Calculated properties

Ba2RuTaO6 (space group P4/mmm) (+3% biaxial strain in the (001) plane) was studied in WC, where its calculated band gap equals 0.00 eV.
MoGeSi (space group I4mm) ((110) plane strained biaxially by +2.4%) was studied in PBEsol, where its lattice parameter a equals 3.271 Å, its lattice parameter c equals 8.200 Å, its mass per unit volume equals 7.446 g/cm³, its ⟨dNN⟩ equals 2.625 Å, its minimum distance from Si to its nearest neighbors equals 2.609 Å and its longest center-to-vertex distance in the Si coordination polyhedron equals 2.825 Å.
MnFe2CoB2 (space group Cmm2) was studied in PBE, where its density of states within about 0.4 eV of the Fermi energy equals 0.877 states/eV per atom, its spin polarisation of the electronic states near the Fermi level equals -2.98 % and its max. atomic spin moment ms equals 1.583 Bohr magnetons.
Zn3Ga (space group Immm) ((001) plane strained biaxially by +2%) was studied in PBEsol, where its calculated band gap equals 0.00 eV.
MnInO3 (space group R3) (at 4 GPa) was studied in r²SCAN, where its net magnetization equals 0.20 μB per atom.
Within PET-OMAD-S (machine-learned potential), BiTaPI (space group P3m1) (remark: doubtful: it includes the strain energy of another functional's geometry) is found to have an enthalpy of formation of 0.12 eV/atom.
Within PBEsol, ordered Zr0.5Ti0.5Si (space group Pmn2_1) is found to have a longest center-to-vertex distance in the Si coordination polyhedron of 2.920 Å.
Within PBEsol, NiCu7In4 (space group P-3m1) is found to have an enthalpy of formation of 0.02 eV/atom.
Experiment gives MnS2 (hauerite, Pa-3) a density of 3.48 g/cm³ (from X-ray cell). Within rev-vdW-DF2, MnS2 (space group R-3m) is found to have a mass per unit volume of 3.467 g/cm³, a ⟨dNN⟩ of 2.318 Å, a lattice parameter a of 3.267 Å, a lattice parameter c of 18.51 Å and a smallest separation between any manganese atom and another atom of 2.318 Å.
CdMgBr2I2 (space group Pmm2) (under +3.6% shear between [010] and [001]) was studied in PET-OMat-S+D3(BJ) (machine-learned potential), where its total energy per atom referenced to zero strain equals 1.036 meV per atom and its shear stress equals 0.252 GPa.
In experiments on Bi (R-3m), the volume is 35.39 Å³/atom (diffraction). Within PET-MAD-S 1.6 (machine-learned potential), rhombohedral Bi is found to have a mean atomic volume of 36.8 Å³ per atom.
BaAl2HfO6 (space group P4/mmm) was studied in r²SCAN, where its lattice parameter a equals 3.735 Å, its lattice parameter c equals 7.439 Å, its mass per unit volume equals 7.454 g/cm³ and its ⟨dNN⟩ equals 1.990 Å.
Within PBE, Cr2Ru2Al3B2 (space group P4/mmm) is found to have a net magnetization of 0.00 μB per atom.
Ga2AsSb (space group P3m1) (on the lattice of Al2AsSb) was studied in PBE (remark: without LO-TO splitting), where its highest Γ-point phonon frequency equals 245 cm⁻¹.
ordered K0.5Na0.5Cl (space group P-3m1) ((0001) plane strained biaxially by -0.75%) was studied in LDA, where its conduction-band effective mass equals 0.40 m_0.
Within MACE-MPA-0 (machine-learned potential), Mg3S2Se (space group P3m1) is found to have a mean atomic volume of 24.6 Å³ per atom.